K₂NiO₂ (I4/mmm), (1 1 0) surface, film 5.5 angstroms in thickness
functional: DFT-PBEsol
maximum site-projected spin moment: 1.221 Bohr magnetons

TlMnCl₃ (Pnma), (0 1 0) surface, film 3.8 angstroms in thickness
functional: DFT-PBEsol
maximum site-projected spin moment: 4.242 Bohr magnetons

pyrite-type FeF₂
functional: r²SCAN+rVV10
maximum site-projected spin moment: 3.615 Bohr magnetons
observed: FeF2 (rutile, P42/mnm): ordered moment = 3.93 μB (single crystal, for Fe, high-energy nonresonant magnetic x-ray diffraction)